First-principles data

Crystal	Symmetry	Case	lab value	Theory	Remark	Result
Hg1 Se1 Te2 Zn2	P3m1, No. 156	-2.4% biaxial strain in the (0001) plane	-	Stillinger-Weber (force field)	without LO-TO splitting	ω_max(Γ) 314 1/cm
Li1 Sc1 Se2	Pna2_1, No. 33	on the lattice of LiInSe2	-	DFT-LDA	doubtful	hole effective mass (harmonic mean over directions) 2.029 m_0
CsCl-type LiAg	-	+2% uniaxial strain along [110]	-	GGA-PBEsol	-	lowest ω_opt(Γ) (< 0 if imaginary) 330.0 1/cm
Bi2MnFeO6	R3	-1.5% biaxial strain in the (0001) plane	-	GGA-PBEsol	-	electronic DOS in a window of about ±0.2 eV centered on the Fermi energy 0.386 states/eV per atom; spin polarization around the Fermi energy -97.91 %; largest on-site spin moment 3.462 μB; ΔE vs. the undeformed cell 4.561 meV per atom; average in-plane stress (tensile positive) -4.066 GPa
Br8 Cd1 Li3 Na3	C2/m, No. 12	-0.75% biaxial strain in the (100) plane	-	PW91	doubtful	hole effective mass (harmonic mean over directions) 1.536 m_0
Hf3 O10 Sr4	I4/mmm, No. 139	-	-	SevenNet-0 (machine-learned potential)	-	Hill-averaged shear modulus G_H 80.68 GPa; VRH Young's modulus 204.2 GPa; elastic stiffness constant C11 298.0 GPa; elastic stiffness constant C12 66.31 GPa; elastic stiffness constant C13 78.66 GPa; elastic stiffness constant C33 263.0 GPa
SnPb4Si	P3m1	-	-	AM05	-	electronic DOS in a window of about ±0.4 eV centered on the Fermi energy 0.290 states/eV per atom
2H-gallium arsenide	-	-	GaAs (F-43m): volume = 22.59 Å³/atom (diffraction)	bond-order (force field)	-	volume 22.7 Å^3/atom